Calculated properties

When Cu2CdSiSe4 in Pmn21 is calculated with derived from AMSET without the carriers' screening of phonons (r2SCAN's bands fitted to HSE06's, with spin-orbit coupling), and from the phonons' Boltzmann equation (r2SCAN), the peak figure of merit with holes at 600 K for the lattice scaled from 300 K is 0.339. When tetragonal Bi₂O₂Se in I4/mmm is calculated with r2SCAN with independent particles and HSE06's gap, at long wavelengths, the long-wave birefringence by independent particles is 0.323 and the long-wave refractive index by independent particles is 3.18. We ran AMSET without the carriers' screening of phonons (r2SCAN's bands fitted to HSE06's, with spin-orbit coupling) on stannite CuZn2GaSe4 in I-42m and found that its share of polar phonons in the pure crystal's scattering of holes at 600 K is 97 %, its ratio of the best axis's peak power factor with holes at 600 K by AMSET to the worst axis's at that doping is 1.0, its peak power factor with holes at 600 K by AMSET along the best axis is 16.4 μW/(cm K²), its conductivity with 10¹⁹ holes per cm³ at 600 K by AMSET is 25 S/cm and its mobility with 10¹⁹ holes per cm³ at 600 K by AMSET is 15 cm²/(V s). When Ti3SnO8 in Cmmm is calculated with r²SCAN, the formation energy is -2.93 eV per atom. We ran r²SCAN on hexagonal AuLuO₂ in P6₃/mmc and found that its lattice thermal conductivity in its best direction at 300 K by the Boltzmann equation in r2SCAN is 10.46 W/(m K) and its rise in the lattice thermal conductivity in r2SCAN at 300 K with one isotope of each element is 0.15 %. We ran r²SCAN on the (110) surface of Bi3AlO6 in Cmc21 and found that its ionization potential is 5.55 eV. We ran r²SCAN on the (301) surface of Zr4Ga5 in I4/mmm and found that its surface energy is 1.57 J/m². We ran r²SCAN on Sr4RhPt in C2/c and found that its net magnetic moment is 0.00 μB per atom. We ran HSE06 on Er2AlS in Cmcm and found that its density is 7.39 g/cm³ and its energy above competing phases is 9 meV/atom. We ran r²SCAN on tetragonal TiGeO₄ in P4̄2₁m (temperature: 300) and found that its lattice thermal conductivity along c at 300 K by the Boltzmann equation in r2SCAN is 7.84 W/(m K). We ran r2SCAN+U on monoclinic MnCa₂SbO₆ in C2/m and found that its calculated least direct gap is 1.58 eV. We ran r²SCAN on monoclinic Ir₂Y₅O₁₂ in C2/m and found that its calculated least direct gap is 0.27 eV. We ran DD-r2SCANH with spin-orbit coupling on AgIn3P2Se2 in P-4m2 and found that its excess of the least direct gap over the band gap by DD-r2SCANH is 0.00 eV. When rhombohedral Sn₂HgAs₂ in R3̄m is calculated with r2SCAN+rVV10, the net magnetic moment is 0.00 μB per atom. When tetragonal In₃AgAs₂S₂ in P4̄m2 is calculated with Boltzmann equation in r2SCAN+rVV10, the share of the lattice thermal conductivity that is tunnelling between modes at 300 K by the Boltzmann equation in r2SCAN is 5.00 %, the ratio of the best direction's lattice thermal conductivity to the worst's at 300 K by the Boltzmann equation in r2SCAN is 3.87, the lattice thermal conductivity in its worst direction at 300 K by the Boltzmann equation in r2SCAN is 0.59 W/(m K), the mean width of the phonons, as a share of their frequency, at 300 K by the Boltzmann equation in r2SCAN is 2.60 % and the mean lattice thermal conductivity in r2SCAN with dispersion forces at 300 K is 1.71 W/(m K). We ran r²SCAN on the (1 0 0) surface of orthorhombic GaInN₂ in Pmc2₁ and found that its surface energy is 1.63 J/m². We ran MPB, on r2SCAN with the gap of HSE06 on CaB2C6 in Fmm2 and found that its shortest wavelength at which a waveguide's dispersion is anomalous is 1527 nm. When hexagonal ZnMg₂BN₃ in P6₃/mmc is calculated with DD-r2SCANH with spin-orbit coupling, the excess of the least direct gap over the band gap by DD-r2SCANH is 0.00 eV. We ran r2SCAN+rVV10 on the (101) surface of AgInTe2 in I-42d and found that its surface energy is 0.41 J/m². When cubic TaYSr₂O₆ in Fm3̄m is calculated with r²SCAN, the formation energy is -3.40 eV per atom. We ran r2SCAN+rVV10 on Ge(OH)Br in P-1 and found that its shear modulus is 10 GPa and its Young's modulus is 24 GPa. We ran r2SCAN+U on sanmartinite (WZnO₄) and found that its bulk modulus is 162 GPa. In experiments on WZnO4 (P2/c), the bulk modulus is 145 GPa (wolframite). We ran r²SCAN on monoclinic SnHgAg₂Se₂S₂ in C2 and found that its density is 5.96 g/cm³, its energy above competing phases is 3 meV/atom and its cohesive energy is 2.84 eV/atom. When Ti2MoZn in P4/mmm is calculated with r2SCAN+rVV10, the formation energy is -0.21 eV per atom. We ran r2SCANh on tetragonal spinel NbZnLiO₄ and found that its net magnetic moment is 0.00 μB per atom. We ran r2SCANh on MgHgSi2As4 in I-4 (remark: without LO-TO splitting) and found that its highest zone-center phonon frequency is 396 cm⁻¹. When tetragonal Hf₂Ba₃O₇ in I4/mmm is calculated with r2SCAN, quasi-harmonic to first order, the thermal expansion along c at 300 K by r2SCAN is 10.6 10⁻⁶/K. When hexagonal InRh₃ in P6₃/mmc is calculated with anisotropic Eliashberg theory in r2SCAN, the superconducting temperature by anisotropic Eliashberg theory in r2SCAN, with any correction for spin-orbit coupling is 0.0 K. When the (101̄0) surface of rhombohedral W₇Ti in R3̄m is calculated with r2SCAN+rVV10, the work function is 4.29 eV. We ran r²SCAN on trigonal Fe₃Ba₃SbSi₂O₁₄ in P321 (remark: the magnetic order is undecided) and found that its largest atomic moment is 3.72 μB, its magnetisation is 0.17 T and its lead of parallel spins over the best other order is -22 meV per magnetic atom. Measurements on Fe3Ba3SbSi2O14 (P321) find an ordered moment of 4.26 μB (for Fe, 1.8 K, neutron powder diffraction). When orthorhombic Pd₂CoTe₂ in Ibam is calculated with r²SCAN, the density is 9.54 g/cm³, the energy above competing phases is 72 meV/atom, the cohesive energy is 3.72 eV/atom and the states at Fermi level is 0.39 per eV per atom. When rhombohedral CuTmTe₂ in R3̄m (temperature: 300, grain: 20, mass of: Cu, mass: 109.0) is calculated with Boltzmann equation in the hybrid HSE06, with Cu's mass set to 109, the share of the lattice thermal conductivity that is tunnelling between modes at 300 K by the Boltzmann equation in HSE06, with one element's mass changed is 4.00 %, the share of the heat-carrying phonons' scattering that is by four-phonon collisions at 300 K by the Boltzmann equation in HSE06, with one element's mass changed is 25.0 %, the free path beyond which half of the heat is carried at 300 K by the Boltzmann equation in HSE06, with one element's mass changed is 35.5 nm, the lattice thermal conductivity along a at 300 K by the Boltzmann equation in HSE06, with one element's mass changed is 1.88 W/(m K), the lattice thermal conductivity along b at 300 K by the Boltzmann equation in HSE06, with one element's mass changed is 1.88 W/(m K) and the lattice thermal conductivity along c at 300 K by the Boltzmann equation in HSE06, with one element's mass changed is 2.28 W/(m K).